optB88-vdW predicts that half-Heusler HfPdSn has a calculated band gap of 0.43 eV.
r²SCAN gives hexagonal B3Ru2 (P6_3/mmc, no. 194) (biaxially strained by +2% in the (10-10) plane) a volume of 9.6 Å³/atom. Experimentally, unstrained B3Ru2 (P63/mmc) has a volume of 9.36 Å³/atom (diffraction).
r²SCAN gives Pb3SnZr2O9 (Cmmm) a formation energy of -2.35 eV/atom.
GGA-PBE gives a sheet of SnSSe (remark: doubtful) an electron affinity of 5.43 eV.
r²SCAN predicts that orthorhombic CdCsF6V (Imma, no. 74) has a largest spin moment on one atom of 1.850 μB.
r²SCAN+rVV10 predicts that TiWAl2 (P4/mmm) has a formation energy of -0.17 eV/atom.
PET-OMat-S (machine-learned potential) gives orthorhombic Ag3AuCu2Sn2 (Amm2, no. 38) a lowest optical phonon at the zone centre (negative if imaginary) of 42.58 cm⁻¹.
r²SCAN gives trigonal Al5N6Y (P-3m1, no. 164) a density of 4.613 g/cm³, a mean distance to the nearest neighbour of 2.077 Å, a lattice constant a of 2.964 Å, a lattice constant c of 14.57 Å and a mean distance from the Al site to its 6 nearest neighbours of 2.062 Å.
GGA-PBE gives rhombohedral BiNiO3 (bismuth nickelate) (R3c, no. 161) (biaxially strained by +3% in the (11-20) plane) a largest spin moment on one atom of 0.650 μB, an energy relative to the unstrained cell of 10.13 meV/atom and a mean in-plane stress, positive in tension of 4.632 GPa. In the lab, unstrained BiNiO3 (P-1) shows an ordered moment of 1.76 μB (for Ni, 5 K, neutron powder diffraction).
rev-vdW-DF2 predicts that cubic MnPb (P2_13, no. 198) has a net magnetic moment of 1.55 μB/atom.
r²SCAN predicts that hexagonal Cr2MoN3 (P-62m, no. 189) (ordered P-62m structure with 42% unlike-atom pairs) (remark: doubtful: it includes the strain energy of another functional's geometry) has an energy relative to the P-62m order with 50% unlike pairs of -82.16 meV/atom.
WC predicts that tetragonal Ba2O8Si2Zr (P4bm, no. 100) has a calculated band gap of 4.45 eV.
r²SCAN predicts that monoclinic ordered Ge0.2Si0.8C (Cm, no. 8) (biaxially strained by +1.5% in the (100) plane) has a longest distance from Ge to its first shell of neighbours of 1.971 Å and a strain normal to the (100) plane of -0.975 %.
RPBE+D3 predicts that AuAlSe2 (P3m1) has a calculated band gap of 0.00 eV.
PBE+U predicts that orthorhombic Ni4O11Sr2Y2 (Cmmm, no. 65) has a net magnetic moment of 0.21 μB/atom.
r²SCAN gives KBBF (BBe2F2KO3) (R32, no. 155) a hole mass (harmonic mean over directions) of 2.525 m_e.
PBE+D3 predicts that a sheet of GaSe (+1.5% uniaxial strain in its plane, at right angles to a shortest lattice vector) has an electron affinity of 4.06 eV.
GGA-PBEsol predicts that orthorhombic Au2Pd2SbSn (Pmm2, no. 25) has a calculated band gap of 0.00 eV.
DFT-LDA gives trigonal Ge2Sc2Te5 (P-3m1, no. 164) (ordered P-3m1 structure with 14% unlike-atom pairs) a density of states within about 0.4 eV of the Fermi level of 0.223 states/eV per atom.
r²SCAN predicts that ScZn2Se3F (P-6m2) (at 2 GPa) has a lattice constant a of 3.742 Å, a lattice constant c of 9.948 Å, a density of 5.942 g/cm³, a mean distance to the nearest neighbour of 2.490 Å, a shortest distance from Se to its first shell of neighbours of 2.615 Å and a longest distance from Se to its first shell of neighbours of 2.923 Å.
GGA-PBEsol gives MnFe2Co2Ni7 (P-4m2) a formation energy of -0.06 eV/atom.
GGA-PBEsol predicts that cubic CsSrI3 (cesium strontium iodide) (Pm-3m, no. 221) (remark: doubtful) has a volume of 50.7 Å³/atom.
r²SCAN predicts that rock salt titanium carbide (at 5 GPa) has a density of states within about 0.2 eV of the Fermi level of 0.127 states/eV per atom and a melting point of 3477 K. When TiC (cubic, Fm-3m) at ambient pressure is measured, the melting point is 3065 °C (listed as melting or decomposition).
GGA-PBE predicts that rhombohedral Al2GaInO6 (R3, no. 146) (+1.5% axial strain in the [11-20] direction) has an energy relative to the unstrained cell of 1.897 meV/atom and a uniaxial stress, positive in tension of 4.259 GPa.
HSEsol gives Ba2ZrTiO6 (P4mm) (-2% biaxial strain in the (110) plane) a calculated band gap of 3.93 eV. As measured, unstrained Ba2ZrTiO6 (alloy, Pm-3m) has a band gap of 3.3 eV (diffuse reflectance).
SevenNet-l3i5+D3(BJ) (machine-learned potential) gives ScAl5N6 (R3) a formation energy of -1.56 eV/atom.
SevenNet-l3i5 (machine-learned potential) predicts that orthorhombic Al3As2GaP2 (Pmm2, no. 25) has a volume of 22.0 Å³/atom.
MACE-MPA-0 (machine-learned potential) gives orthorhombic NbO5Ta (Pmn2_1, no. 31) (+1% axial strain in the [010] direction) an energy relative to the unstrained cell of 0.874 meV/atom and a uniaxial stress, positive in tension of 1.880 GPa.
SevenNet-l3i5 (machine-learned potential) gives cubic ZnSe (zinc selenide) (Fm-3m, no. 225) a shear modulus (Hill average) of 31.71 GPa, a Young's modulus (Hill average) of 82.67 GPa, an elastic constant C11 of 105.5 GPa, an elastic constant C12 of 52.47 GPa and an elastic constant C44 of 35.72 GPa. Measurements on ZnSe (F-43m) find a shear modulus of 28.9 GPa (polycrystal, ultrasonic pulse-echo overlap) and a Young's modulus of 67 GPa (polycrystal, standard CVD).
MACE-MPA-0 (machine-learned potential) gives tetragonal AsCa2CuO4 (P4/mmm, no. 123) a shear modulus (Hill average) of 43.71 GPa, a Young's modulus (Hill average) of 114.2 GPa, an elastic constant C11 of 230.7 GPa, an elastic constant C12 of 144.2 GPa, an elastic constant C13 of 24.89 GPa and an elastic constant C33 of 129.0 GPa.
rev-vdW-DF2 predicts that rhombohedral Bi2GeSnTe5 (R3m, no. 160) (biaxially strained by -1.5% in the (0001) plane) has a strain normal to the (0001) plane of 1.377 %.
GGA-PBE gives Co2NiSi6 (I4/mmm) (-2% uniaxial strain along [100]) a density of states within about 0.2 eV of the Fermi level of 0.256 states/eV per atom, an energy relative to the unstrained cell of 3.361 meV/atom and a uniaxial stress, positive in tension of -3.906 GPa.